Computed values

Calculations on tetragonal GeF4 (germanium(IV) fluoride) (space group I4/mmm) (at a pressure of 2 GPa) with r²SCAN+D3(BJ) yield a lattice parameter a of 3.752 angstrom, a density ρ of 4.623 g cm⁻³, a mean nearest-neighbour (NN) spacing of 1.773 angstrom and an average nearest-neighbor distance at the 6-coordinate Ge site of 1.819 angstrom. In experiments on GeF4 (phase not stated) at ambient pressure, the density is 3.148 g/cm³ (78 K).
Calculations on hexagonal NbW3S8 (space group P-6m2) (at a pressure of 1 GPa) with PBE+D3(BJ) yield a lattice parameter a of 3.179 angstrom, a c lattice constant of 23.80 angstrom, a density ρ of 7.184 g cm⁻³, a mean nearest-neighbour (NN) spacing of 2.417 angstrom, a shortest W–X distance (X in the first shell) of 2.410 angstrom and a largest W–ligand distance in the first coordination shell of 2.410 angstrom.
With DFT-PBE, we obtain for ZnSnO3 (space group R32) (+1.2% biaxial strain in the (0001) plane) a lattice parameter a of 5.410 angstrom, a c lattice constant of 14.29 angstrom, a density ρ of 6.386 g cm⁻³, a mean nearest-neighbour (NN) spacing of 2.068 angstrom, a shortest Zn–X distance (X in the first shell) of 2.066 angstrom and a largest Zn–ligand distance in the first coordination shell of 2.066 angstrom.
Calculations on hexagonal Ga2TeSe (space group P-6m2) (at a pressure of 3 GPa) with PBE+D3(BJ) yield a lattice parameter a of 3.866 angstrom, a c lattice constant of 15.51 angstrom, a density ρ of 5.723 g cm⁻³, a mean nearest-neighbour (NN) spacing of 2.478 angstrom, a shortest Se–X distance (X in the first shell) of 2.494 angstrom and a largest Se–ligand distance in the first coordination shell of 2.494 angstrom.
With DFT-PBE, we obtain for rhombohedral Ge3Si3N8 (space group R3) (biaxially strained by -0.5% in the (0001) plane) a lattice parameter a of 9.398 angstrom, a c lattice constant of 5.814 angstrom, a density ρ of 4.640 g cm⁻³, a mean nearest-neighbour (NN) spacing of 1.771 angstrom, a shortest N–X distance (X in the first shell) of 1.739 angstrom and a largest N–ligand distance in the first coordination shell of 1.872 angstrom.
Calculations on monoclinic Ga3AlAs3Sb (space group Cm) ([001] axis strained uniaxially by -1.6%) with DFT (r2SCAN) yield a lattice parameter a of 13.62 angstrom, a lattice parameter b of 4.115 angstrom, a c lattice constant of 6.978 angstrom, a density ρ of 5.028 g cm⁻³, a mean nearest-neighbour (NN) spacing of 2.468 angstrom and a shortest As–X distance (X in the first shell) of 2.422 angstrom.
Calculations on Ruddlesden-Popper SrGd2Al2O7 with PBE+U yield a lattice parameter a of 3.743 angstrom and a c lattice constant of 19.91 angstrom. When SrGd2Al2O7 (I4/mmm) is measured, a = 3.71, c = 19.78 Å (X-ray diffraction).
With DFT-PBE, we obtain for Cu2H2OS (space group Pm) a lattice parameter a of 4.294 angstrom, a lattice parameter b of 3.761 angstrom, a density ρ of 4.131 g cm⁻³, a mean nearest-neighbour (NN) spacing of 1.487 angstrom, a lattice parameter β (conventional cell) of 90.05 ° and a shortest Cu–X distance (X in the first shell) of 2.004 angstrom.
With DFT-PBE, we obtain for CdZnS2 (space group P3m1) a lattice parameter a of 4.008 angstrom, a c lattice constant of 13.26 angstrom, a density ρ of 4.356 g cm⁻³, a mean nearest-neighbour (NN) spacing of 2.426 angstrom, a shortest S–X distance (X in the first shell) of 2.351 angstrom and a largest S–ligand distance in the first coordination shell of 2.557 angstrom.
With PBE+D3(BJ), we obtain for hexagonal AlB5N6 (space group P-62m) (at a pressure of 0.5 GPa) a lattice parameter a of 4.525 angstrom, a c lattice constant of 6.329 angstrom, a density ρ of 2.442 g cm⁻³, a mean nearest-neighbour (NN) spacing of 1.486 angstrom, a shortest B–X distance (X in the first shell) of 1.411 angstrom and a largest B–ligand distance in the first coordination shell of 1.509 angstrom.
Calculations on Mn2SSe (space group C222) with DFT-PBE yield a lattice parameter a of 5.570 angstrom, a lattice parameter b of 5.668 angstrom, a c lattice constant of 5.667 angstrom, a density ρ of 4.101 g cm⁻³ and a mean nearest-neighbour (NN) spacing of 2.410 angstrom.
Calculations on wurtzite silicon carbide (biaxially strained by -1.5% in the (0001) plane) with DFT-PBEsol yield a lattice parameter a of 3.029 angstrom, a c lattice constant of 5.063 angstrom, a density ρ of 3.309 g cm⁻³, a mean nearest-neighbour (NN) spacing of 1.862 angstrom, a shortest C–X distance (X in the first shell) of 1.862 angstrom and a largest C–ligand distance in the first coordination shell of 1.892 angstrom. Measurements on unstrained SiC (2H wurtzite, P63mc) find a = 3.079, c = 5.053 Å (single crystal, X-ray diffraction) and a density of 3.2 g/cm³ (single crystal, X-ray density, X-ray diffraction).